Task: estimate the r2SCAN result for BAs (space group F-43m) doped with Zn to 1.1×10²¹ cm⁻³ (3.12% substitution of B) (periodic dopants in the neutral charge state, lattice vectors of the r2SCAN-relaxed undoped host, spin-orbit effects omitted) (remark: not checked against measurements).
Answer: doping-induced shift of the lowest VBM-derived level -1.027 eV, VBM spectral weight (lowest split component) 12 %, shift of the second-lowest VBM sublevel (doped − undoped) 0.241 eV and SW of the 2nd-lowest VBM sublevel 85 %

Task: estimate the HSE06 on r2SCAN geometries result for an In atom (neighbours O at 2.07, 2.19, 2.22, 2.27 and 2.35 Å; H at 1.83 Å; nearest metal In at 3.12 Å; 1.83 Å from the defect) at interstitial H (charge -1; as H on metal; nearest metals In at 1.8 Å, In at 2.1 Å, In at 2.4 Å, Zn at 3.0 Å and Zn at 3.1 Å) in amorphous In-Zn oxide (In:Zn = 2:1) (remark: such values missed their lab check, which had only other elements; a learned potential made the glass; usually not the lowest form at this charge).
Answer: ¹¹⁵In quadrupolar coupling constant C_Q -307 MHz and quadrupole asymmetry parameter η 0.26

Q: What does PBEsol (partly with r2SCAN force constants) + T-matrix and Boltzmann transport give for a nickel interstitial defect (Ni_{i}) in monoclinic gallium sesquioxide (+2 charge state with 2 unpaired electrons, scattering of phonons by free carriers excluded, 1×10^20 cm^-3 defects, axes labelled so that b < c < a) (remark: the same calculation in r2SCAN missed its lab check on dopants that give free carriers; the defect's scattering is probably a little low; leaves out scattering by the defect's spin or reorientation)?
A: The lattice thermal conductivity κ_lat in the [100] direction at 300 K is 9.92 W/m-K, the lattice thermal conductivity along the b axis at 300 K is 15.5 W/m-K and the phonon thermal conductivity normal to the (001) plane at 300 K is 13.0 W/m-K.

Task: estimate the RPBE//rev-vdW-DF2 result for PH2(ads) → PH(ads) + H(ads) on Al/Cu-terminated θ-CuAl2(101) (remark: not checked against measurements).
Answer: ΔE_rxn (species adsorbed separately) -0.15 eV

Q: What does r2SCAN on HSE06 geometries give for C on B's site next to C on N's site in BN (F-43m) (charge +1, spin 1/2, about Cs symmetry, nucleus: C with 1 C at 1.50 Å and 3 B at 1.59 to 1.72 Å, part of the defect and with the most spin) (remark: in a test radical the isotropic part was over 25% off the all-electron value)?
A: The carbon-13 contact hyperfine coupling is 30.1 MHz and the ¹³C anisotropic hyperfine parameter b (A∥ = a + 2b) is 29.5 MHz.

Q: What does G0W0@ωB97X-D3(BJ)//ωB97X-D3(BJ) give for gaseous GaMe2(hfac) (name: (hexafluoroacetylacetonato)dimethylgallium)?
A: The BE of occupied level 1 (levels counted from the highest, degeneracies grouped) is 9.8 eV.

Q: What does r2SCAN give for Pt migration by the vacancy mechanism in Ta2C (P-3m1) (on Ta's site, paired with a vacancy of Ta)?
A: The net atomic charge of Pt from Bader analysis, lowest-energy state is -1.10 e, the m_Pt, lowest-energy state is 0 μB, the defect relaxation volume in the ground state is -7.1 Å3 and the shortest Pt–C interatomic distance in the most stable configuration is 2.24 Å.

Q: What does TASK give for V_As near the interface of coherently strained In0.5Ga0.5As on InP(001) (3.7 Å from interface 1 on the In0.5Ga0.5As side, at a site with 2 Ga and 2 In nearest neighbours) (remark: one site in one model; one charge is only metastable; the same calculation in HSE06 missed its lab check)?
A: The ε(+3/+2) − E_VBM, In0.5Ga0.5As is -0.22 eV, the ε(+3/+1) − E_VBM, In0.5Ga0.5As is -0.49 eV and the ε(+2/+1) − E_VBM, In0.5Ga0.5As is -0.76 eV.

Task: estimate the PBE0-D3(BJ)//ωB97X-D3(BJ) result for the complex of SnH3(CH3) with AlH2(CH3) formed when SnH2(CH3)2 and AlH3 exchange ligands in the gas phase (singlet state) (remark: not checked against measurements).
Answer: enthalpy at 298 K with respect to the infinitely separated reactants -59.0 kJ/mol

Q: What does r2SCAN+rVV10 give for a gain peak (mostly the antisymmetric C-H stretch of CH3 bonded to N; the 2nd highest in wavenumber of 3 such) in the infrared difference spectrum (after less before, reacting groups only, field normal to the surface, 20 cm-1 line width) of the step N-H* + Hf(NMe2)4 → N-Hf(NMe2)3* + HNMe2 on AlN(10-10), with one NH2 on each top Al and one H on each top N (0.9 nm² cell) (remark: noisy force constants; the product may have lower forms)?
A: The harmonic wavenumber is 3015 cm-1.

Q: What does RPBE + harmonic transition-state theory on rescaled r2SCAN geometries and vibrations give for Ar migration by the interstitial mechanism in Mo3Si (Pm-3n) (remark: not checked against measurements; the small cell strains the interstitial, raising its energy; most of the impurity would be trapped at vacancies, so a measured diffusivity would be lower)?
A: The common logarithm of the diffusion constant in m² s⁻¹ at 100 °C is -12.2, the common logarithm of the diffusion constant in m² s⁻¹ at 400 °C is -9.7, the common logarithm of the diffusion constant in m² s⁻¹ at 800 °C is -8.6, the activation energy for diffusion from the Arrhenius slope at 400 °C is 0.41 eV and the common logarithm of the diffusion frequency factor D₀ in m²/s at 400 °C is -6.7.

Q: What does PBEsol give for a single NbOF2 sheet adopting the NbOI2 crystal structure (after relaxation of an initially polar structure) (remark: the same calculation in r2SCAN+rVV10 missed its lab check; another form is lower than the polar one)?
A: The polar displacement of the metals along the metal-oxygen chain axis is 0.085 Å.

Q: What does ωB97M-V/SMD//B3LYP-D4 give for Si-Si bond cleavage in Si(OH)3-SiH(SiH3)2 (a cluster model of silicon) by HF in aqueous solution (3 additional explicit water molecules, 1 M etchant, associative mechanism) (remark: this method missed its lab check)?
A: The E_el(reactant complex) − E_el(separated reactants) is -42.9 kJ/mol, the electronic energy of the first saddle point (Si–F bond formation) measured from the separated reactants is -16.0 kJ/mol, the ΔE_elec of the first intermediate (adduct) vs. separated reactants is -34.6 kJ/mol, the second-transition-state electronic energy ΔE measured from the isolated reactants (Si–Si bond scission) is -4.9 kJ/mol, the electronic energy change from the isolated reactants to the second intermediate (bond cleaved, center bearing a new group) is -23.9 kJ/mol and the electronic energy of TS3 (H transfer) relative to the separated reactants is -17.6 kJ/mol.

Q: What does rev-vdW-DF2 give for a single Hf adatom on clean tetragonal W2N(001) (β-Mo2N structure) (remark: the adatom is metastable, as it's lower once it enters or rearranges the surface; the surface is metastable, as it has a lower form)?
A: The shortest interatomic distance to N at the equilibrium adsorption site (lowest in energy) is 2.04 Å, the adatom height at the lowest-energy site, relative to the outermost atom of the clean surface is 1.64 Å, the Bader charge q in the most favorable site is 0.87 e and the absolute Hirshfeld spin moment of the adatom at its most stable site is 0.00 μB.

Q: What does PBEsol give for Co (cobalt metal) (P63/mmc, hexagonal) (under uniaxial tension along [2-1-13], all other stress components relaxed) (remark: not checked against measurements; approximate; only a few wavevectors were tested)?
A: The ideal strength (true stress, limited by elastic instability) is 18.2 GPa and the tensile engineering strain at first instability is 7.9 %.

Task: estimate the HSE06 result for the scandium–oxygen complex (Sc_{Si}–O_{i}) in 4H-carborundum (4H polytype, charge 0, spin 1/2, on the quasi-cubic site of Si, about Cs symmetry, nucleus: Si with 4 C at 1.84 to 1.93 Å, 4.8 Å from the atom with the most spin) (remark: the isotropic part lacks core polarization).
Answer: smallest-magnitude principal value of the ²⁹Si hyperfine tensor -6.04 MHz, ²⁹Si hyperfine parameter A_2 (principal values ordered by magnitude) -6.24 MHz and ²⁹Si principal hyperfine coupling constant of largest magnitude -10.9 MHz

Q: What does HSE06 ΔSCF on r2SCAN+rVV10 geometries give for a C atom (bonded to 3 H and O; C-O 1.44 Å) of intact adsorbed SiPh(OMe)3 on amorphous Al2O3 bearing 7.2 OH groups per square nanometer (θ = 0.45 nm⁻²) (remark: its lab check passed, but had no case like this; one small patch, and a learned potential made the glass; the surface is metastable, as it has a lower form)?
A: The C 1s core-level binding energy (CLBE, from the surface's pre-adsorption vacuum level, aligned to one measured peak) is 292.03 eV.

Q: What does r2SCAN give for an O atom (bonded to 1 In and 3 Zn; 2.70 Å from the defect) at an O vacancy (charge 0; the missing O was bonded to 1 In and 3 Zn; nearest metals In at 2.1 Å, Zn at 2.2 Å, Zn at 2.5 Å, Zn at 2.7 Å and Zn at 3.1 Å) in amorphous In-Zn-O with In:Zn = 1:5 (remark: not checked against measurements; a learned potential made the glass; it may ionize in a larger cell; with the core hole its sign may differ)?
A: The initial-state O 1s binding energy relative to the average for oxygen in the defect-free film is 0.22 eV and the initial-state oxygen 1s core-electron binding energy minus that of the same atom without the defect is 0.18 eV.

Q: What does PW6B95-D3(BJ)//ωB97X-D3(BJ) give for the product complex in the ZrF3 + SiCl3F abstraction channel of the gas-phase ZrF4 + SiCl3 reaction (spin multiplicity 2) (remark: not checked against measurements)?
A: The enthalpy at 298 K with respect to the infinitely separated reactants is -23.2 kJ/mol.

Task: estimate the r2SCAN result for the fcc Cu Σ13 (320)[001] symmetric tilt grain boundary containing Sb (A = 0.69 nm² per solute) (remark: only its sign was checked against measurements).
Answer: Δ(2γ_int) per solute atom in the Rice-Wang model, solute in the as-cleaved position (negative = embrittling) -1.06 eV and ΔW_sep per unit area, no solute redistribution after cleavage -0.25 J m⁻²

Q: What does r2SCAN give for HfOsP (P-62m) (remark: the lattice has imaginary phonons at 295 K in one or more functionals)?
A: The lattice parameter along the a axis is 6.3829 Å and the unit-cell parameter c is 3.8337 Å.
As measured, HfOsP (P-62m) has a = 6.417, c = 3.792 Å (powder X-ray diffraction).

Q: What does LAK on r2SCAN geometries give for an In atom (bonded to 5 O; 3.61 Å from the defect) at an O vacancy (charge +2; the missing O was bonded to 4 In; nearest metals In at 2.0 Å, In at 2.6 Å, In at 2.6 Å, In at 2.7 Å and In at 3.6 Å) in amorphous multicomponent oxide with In, Ga and Zn cations in a mole ratio of 4:1:1 (remark: such values missed their lab check, which had only other elements; a learned potential made the glass; includes a lasting rearrangement of the glass; the sign means little, as η is near 1)?
A: The ¹¹⁵In quadrupolar coupling constant C_Q is 76 MHz.

Task: estimate the binary-encounter-Bethe (BEB) theory on Hartree-Fock orbitals with an ωB97M-V threshold result for gaseous MnCp(CO)(NH3) (name: ammine(carbonyl)(cyclopentadienyl)manganese) (remark: not checked against measurements; a ground state's spin is unsure).
Answer: electron-impact total ionization cross section (TICS) at 8 eV 0.334 Å², electron-impact total ionization cross section (TICS) at 10 eV 1.13 Å², electron-impact total ionization cross section (TICS) at 12 eV 2.15 Å², electron-impact total ionization cross section (TICS) at 15 eV 3.73 Å², electron-impact total ionization cross section (TICS) at 20 eV 7.39 Å² and electron-impact total ionization cross section (TICS) at 30 eV 13.4 Å²

Task: estimate the RPBE on r2SCAN geometries result for vacancy-mediated iridium diffusion in TiSi (titanium monosilicide) (Pnma, orthorhombic) (substituting for Si, with an Si vacancy partner, cell setting b < c < a) (remark: the same calculation in r2SCAN missed its lab check; an upper bound).
Answer: extrinsic diffusion activation energy (fixed vacancy concentration) 2.38 eV